DFT results

[MS-B86bl] Mg-Y-Ag compound Mg3Y4Ag (P4/mmm, no. 123), -1.5% biaxial strain in the (110) plane: near-Fermi-level density of states (DOS, window half-width ≈ 0.2 eV) = 0.981 states/eV per atom
[r2SCAN+D3(BJ)] SnHfSe2Te2 (Pm, no. 6), -2% biaxial strain in the (001) plane: largest Se–ligand distance in the first coordination shell = 2.828 Å, out-of-plane strain ε_⊥ for the (001) orientation = 1.510 %
[TM] Co2Ni2GeSi (P4mm): near-Fermi-level density of states (DOS, window half-width ≈ 0.2 eV) = 0.868 states/eV per atom, spin polarisation near the Fermi level = -66.49 %, highest spin magnetic moment among all atomic sites = 0.791 μ_B
[rev-vdW-DF2] Ge2BiSbTe6 (Cm, no. 8): near-Fermi-level density of states (DOS, window half-width ≈ 0.2 eV) = 0.337 states/eV per atom
[DFT (r2SCAN)] Pt-Li compound PtLi8 (I4/mmm, no. 139): D_calc = 2.730 g/cm³
[PET-OMat-S (machine-learned potential)] Al4NP2Sb (P3m1, no. 156): lowest zone-center optical phonon frequency (negative if imaginary) = 48.45 cm^-1
[PET-OMat-S (machine-learned potential)] ordered Y2CoIn0.5Ga1.5 (Cm, no. 8), +3% uniaxial strain along [010]: atomic volume = 21.3 Å3/atom
[r2SCAN+D3(BJ)] SnTiS2Se2 (P-3m1, no. 164), on the lattice of TiPtS2Se2: near-Fermi-level density of states (DOS, window half-width ≈ 0.4 eV) = 0.210 states/eV per atom
[DFT (LDA)] epsilon-FeSi (P213), -3% biaxial strain in the (110) plane (remark: doubtful: the gap is so narrow that the bands may be crossed or inverted): calculated smallest valence-to-conduction band gap at the same k-point = 0.086 eV; vs experiment: unstrained FeSi (P213): smallest direct gap = 0.08 eV (single crystal, 4.2 K, infrared reflectivity and THz spectroscopy)
[DFT (PBEsol)] Co-Pt compound CoPt7 (Fm-3m, no. 225), -1% biaxial strain in the (001) plane: D_calc = 20.44 g/cm³, avg. NN distance r_NN = 2.715 Å, shortest Pt–X distance (X in the first shell) = 2.715 Å, largest Pt–ligand distance in the first coordination shell = 2.745 Å, out-of-plane strain ε_⊥ for the (001) orientation = 1.202 %
[DFT (PBEsol)] barium platinate (Cmcm, no. 63): shear sound speed (polycrystalline) = 2.595 km/s, elastic Debye temperature θ_D = 363.8 K
[DFT (PBEsol)] Au2Mg (P63/mmc): atomic volume = 17.1 Å3/atom
[DFT (LDA)] CdI2-type silicon disulfide: ΔH_f = -0.74 eV atom⁻¹; vs experiment: SiS2 (Ibam): formation enthalpy = -250 kJ/mol (298 K, thermochemical tables)
[DFT (PBEsol)] ordered Mg0.25Hg0.75Se0.75Te0.25 (P3m1, no. 156): ΔH_f = -0.42 eV atom⁻¹
[DFT (r2SCAN)] Nb-Pt compound Nb2Pt7 (C2/m, no. 12): near-Fermi-level density of states (DOS, window half-width ≈ 0.2 eV) = 0.736 states/eV per atom
[MACE-MPA-0 (machine-learned potential)] Fe-Pd-Cu compound FePd3Cu (Cmcm, no. 63): arithmetic mean of the Voigt and Reuss shear moduli = 61.58 GPa, polycrystalline Young's modulus (Hill) = 164.0 GPa, isotropic Poisson ratio (VRH) = 0.332, longitudinal sound velocity v_l (polycrystalline) = 4.881 km/s, shear sound speed (polycrystalline) = 2.450 km/s, elastic Debye temperature θ_D = 337.8 K
[hybrid DFT (HSE06)] SnSeTe (I212121, no. 24): strong-absorption onset (α = 10 μm⁻¹) = 2.453 eV, R(589 nm) = 26.37 %, real refractive index (589 nm) = 3.111, extinction coefficient k at 589 nm = 0.018, real refractive index (193 nm) = 1.855, extinction coefficient k at 193 nm = 1.873
[hybrid DFT (HSE06)] AgCaAsS4 (C2, no. 5): atomic volume = 26.8 Å3/atom
[SCAN] ZrSiC2 (R3m, no. 160) (remark: doubtful: it includes the strain energy of another functional's geometry): ΔH_f = 0.32 eV atom⁻¹
[DFT (r2SCAN)] zirconium germanate (C2/m, no. 12): ΔH_f = -2.72 eV atom⁻¹
[DFT (PBEsol)] In-Al compound InAl2 (P-3m1, no. 164): lowest zone-center optical phonon frequency (negative if imaginary) = 42.00 cm^-1
[r2SCAN+D3(BJ)] selenium monosulfide (P1, no. 1), +3% biaxial strain in the (001) plane (remark: doubtful: it relaxed to a cell whose proportions differ from the given one's by over 8%): harmonic mean of the directional hole effective masses = 0.650 mₑ, total energy per atom referenced to zero strain = 2.064 meV per atom, average in-plane normal stress (+ tensile, − compressive) = 0.485 GPa
[HLE17] α-Fe2O3 (R-3c), at 10 GPa (remark: doubtful: the result may owe much to the strain of another method's geometry): near-Fermi-level density of states (DOS, window half-width ≈ 0.2 eV) = 0.647 states/eV per atom, spin polarisation near the Fermi level = 4.91 %, highest spin magnetic moment among all atomic sites = 3.967 μ_B; vs experiment: Fe2O3 (α, corundum, R-3c) at ambient pressure: ordered moment = 5 μB (for Fe, approximate, neutron diffraction)
[r2SCANh] indium selenide In2Se5 (Cc, no. 9), -1% uniaxial strain along [100]: calculated smallest valence-to-conduction band gap at the same k-point = 2.106 eV
[MACE-MPA-0 (machine-learned potential)] europium cobalt antimonide EuCo4Sb3 (P4/mmm, no. 123): arithmetic mean of the Voigt and Reuss shear moduli = 27.07 GPa, polycrystalline Young's modulus (Hill) = 72.46 GPa, C11 = 119.1 GPa, C12 = 36.43 GPa, C13 = 65.34 GPa, C33 = 100.8 GPa
[MACE-MPA-0 (machine-learned potential)] cobalt palladium telluride Co3PdTe8 (C2/m, no. 12): atomic volume = 24.1 Å3/atom
[DFT (PBEsol)] neptunium nickel silicide NpNi2Si2 (I4/mmm, no. 139), +2.25% biaxial strain in the (110) plane, other dimensions held: avg. NN distance r_NN = 2.450 Å, largest Si–ligand distance in the first coordination shell = 2.446 Å
[hybrid DFT (HSE06)] Ti-Rh-Co-Ir compound Ti3RhCo4Ir4 (P2/m, no. 10): magnetization M = 0.63 Bohr magnetons per atom
[optB86b-vdW] ordered SnSe0.25S1.25Te0.5 (P1, no. 1): near-Fermi-level density of states (DOS, window half-width ≈ 0.4 eV) = 0.159 states/eV per atom
[AM05] barium iron tin oxide Ba3FeSn2O9 (P-3m1, no. 164), at 2.5 GPa: near-Fermi-level density of states (DOS, window half-width ≈ 0.4 eV) = 0.160 states/eV per atom, spin polarisation near the Fermi level = 12.08 %, highest spin magnetic moment among all atomic sites = 3.157 μ_B
[optPBE-vdW] Au4Cu3 (I4/mmm): atomic volume = 15.7 Å3/atom
[SOGGA] vanadium iron aluminum carbide V3FeAl2C2 (P3m1, no. 156), +2% biaxial strain in the (0001) plane: magnetization M = 0.23 Bohr magnetons per atom